Simulation summary

DFT-r2SCAN predicts that Na3Mn2CrSe6 (space group C2/m) has a volume of 21.2 Å³/atom.

r2SCAN+rVV10 gives rhombohedral Ag4Sn2Te5 (space group R-3m) a volume of 29.1 Å³/atom.

r2SCAN+rVV10 predicts that monoclinic Cu2PaS6Tl3 (space group C2/m) has a volume of 23.6 Å³/atom.

In the lab, Ba7Sc6Al2O19 (P63/mmc) shows a volume of 15.13 Å³/atom (diffraction). DFT-r2SCAN gives Ba7Sc6Al2O19 (space group P63/mmc) a volume of 15.1 Å³/atom.

r2SCAN+rVV10 gives monoclinic Ba3Pd2Sb4 (space group C2/m) a volume of 30.2 Å³/atom.

DFT-r2SCAN predicts that orthorhombic Ag2GdSe4Y (space group Cmm2) has a volume of 24.9 Å³/atom.

DFT-r2SCAN predicts that monoclinic Ag2F6GaLi (space group P2_1/c) has a volume of 11.6 Å³/atom.

r2SCAN+U predicts that monoclinic Cr4LaO12Tb3 (space group Pm) has a volume of 11.2 Å³/atom.

DFT-r2SCAN gives YScSi (space group I4/mmm) a volume of 22.9 Å³/atom.

DFT-r2SCAN predicts that KGd(SeO4)2 (space group P-3m1) has a volume of 17.7 Å³/atom.

Measurements on C6H2NF5 (Cc) find a volume of 10.79 Å³/atom (100 K, diffraction). r2SCAN+rVV10 gives monoclinic C6H2NF5 (space group Cc) a volume of 10.2 Å³/atom.

DFT-r2SCAN predicts that tetragonal As2DyGdO2Zn2 (space group P4mm) has a volume of 17.3 Å³/atom.

DFT-r2SCAN gives tetragonal CaRh3Y2 (space group P4/mmm) a volume of 19.9 Å³/atom.

DFT-r2SCAN gives tetragonal Ag3Ca4Mg (space group P4/mmm) a volume of 26.4 Å³/atom.

DFT-r2SCAN gives hexagonal Bi2RuSc3Zr3 (space group P-62m) a volume of 23.1 Å³/atom.

DFT-r2SCAN predicts that orthorhombic CuYZn (space group Pnma) has a volume of 18.5 Å³/atom.